First-principles data

* silver tantalate (R3c): DFT-r2SCAN incompressibility 182 GPa
* Hf4S8Sr (C2/m): r²SCAN+rVV10 mean Bader atomic volume of strontium 20.4 Å^3, mean Bader atomic volume of hafnium 12.4 Å^3, mean Bader atomic volume of sulfur 30.4 Å^3
* CoPtRh6 (P4/mmm): DFT-r2SCAN magnetic moment 0.00 μB per atom
* K2NaEuCl6 (R-3m): r²SCAN+rVV10 magnetic moment 0.60 μB per atom
* CaNa2NpO4 (P2/m): DFT-r2SCAN electron effective mass along b 2.5 mₑ, c-axis electron effective mass 3.4 mₑ, effective electron mass along a* 10 mₑ
* BaSr2F8 (Cm): r²SCAN shifted to the HSE06 gap refractive index at 589 nm in a direction 45° from the a axis 1.49, refractive index at 589 nm for light polarized along b 1.71, index of refraction at 589 nm for light polarized 39° from the c-axis 1.75
* Al3Ge2Mg3Rh (P-62m): DFT-r2SCAN ε″ (interband, 0.5 eV) 7.9, ε″ (interband, 0.75 eV) 13, ε″ (interband, 1 eV) 18, ε″ (interband, 1.25 eV) 19, ε″ (interband, 1.5 eV) 19, ε″ (interband, 2 eV) 23
* dicalcium cuprate (Immm): DFT-r2SCAN mean Bader atomic volume of calcium 11.4 Å^3, mean Bader atomic volume of copper 11.1 Å^3, mean Bader atomic volume of oxygen 13.5 Å^3
* thallium bismuth sulfide (R-3m): r²SCAN+rVV10 mean Bader atomic volume of thallium 29.4 Å^3, mean Bader atomic volume of bismuth 22.1 Å^3, mean Bader atomic volume of sulfur 27.8 Å^3
* geikielite (magnesium titanate) (R-3): DFT-HSE06 theoretical Eg^dir 5.33 eV, theoretical fundamental gap including spin–orbit effects 5.31 eV; vs expt.: band gap 3.7 eV (geikielite), band gap 3.7 eV (298 K)
* Rb6BrCl2F3 (C2/m): r²SCAN+rVV10 magnitude of CQ(Cl) 3.16 MHz, highest-frequency Cl NQR line 1.58 MHz
* Pb4O(BO3)(PO4) (P21/c): DFT-HSE06 theoretical Eg^dir 4.01 eV, theoretical fundamental gap including spin–orbit effects 3.69 eV, theoretical direct band gap with SOC 3.79 eV
* Ce2EuO6Ra (Pmc2_1): DFT-r2SCAN product of resistivity and electron mean free path along the least favourable axis 750 ×10⁻¹⁶ Ω m², transport spin polarization 100 %
* FeO6PbTe2 (C2/c): r²SCAN+U+rVV10 electron effective mass at 21° from [10−1] 0.91 mₑ, electron effective mass along b 0.99 mₑ, electron effective mass at 3° from [101] 1.2 mₑ
* Ag2BaSSe3V (P1): r²SCAN+rVV10 EFG Vzz (Ba) -3.39 ×10²¹ V/m², ηQ(Ba) 0.77, magnitude of CQ(Ba) 19.3 MHz, highest-frequency Ba NQR line 10.6 MHz, EFG Vzz (V) -3.36 ×10²¹ V/m², ηQ(V) 0.22
* CaAgZnAl (F-43m): DFT-HSE06 theoretical energy band gap 0.00 eV
* ordered Hg0.2Cd0.8Te (R3m): DFT-HSE06 theoretical energy band gap 1.03 eV; vs expt.: Hg0.2Cd0.8Te (alloy, F-43m): band gap 1.05 eV (300 K, optical transmission)
* NbSiTi (P-62m): DFT-r2SCAN (remark: metallic, and in good metals electrons carry most of the heat) B/G 1.83, vl 7.22 km/s, shear-wave speed cs 4.06 km/s, mean sound speed 4.51 km/s, ΘD 535 K, glass limit of κ_lat 1.4 W/mK
* Pb3Ga2I8 (C2/m): r²SCAN+rVV10 V/N 42.8 Å³/atom
* KBaY(BO3)2 (R3m): DFT-r2SCAN magnitude of CQ(Ba) 64.1 MHz, highest-frequency Ba NQR line 32.1 MHz, EFG Vzz (Y) -2.64 ×10²¹ V/m², ηQ(Y) 0.00
* Bi5Ti2O12 (C2/m): DFT-HSE06 largest absolute integrated magnetization in any O atomic sphere 0.16 μB, largest absolute integrated magnetization in any Bi atomic sphere 0.10 μB
* C4H12AlN (P2_1/c): r²SCAN+rVV10 energy above the hull (EAH) 216 meV per atom, cohesive energy of the solid 3.93 eV atom⁻¹, volumetric mass density 1.06 g/cc
* silver iodate (Pbca): r²SCAN+rVV10 V/N 15.0 Å³/atom; vs expt.: AgIO3 (Pca21): volume 15.94 Å³/atom (diffraction)
* CuGd3GeS7 (P6_3): DFT-r2SCAN B/G 1.97, vl 4.56 km/s, shear-wave speed cs 2.51 km/s, mean sound speed 2.80 km/s, ΘD 303 K, glass limit of κ_lat 0.70 W/mK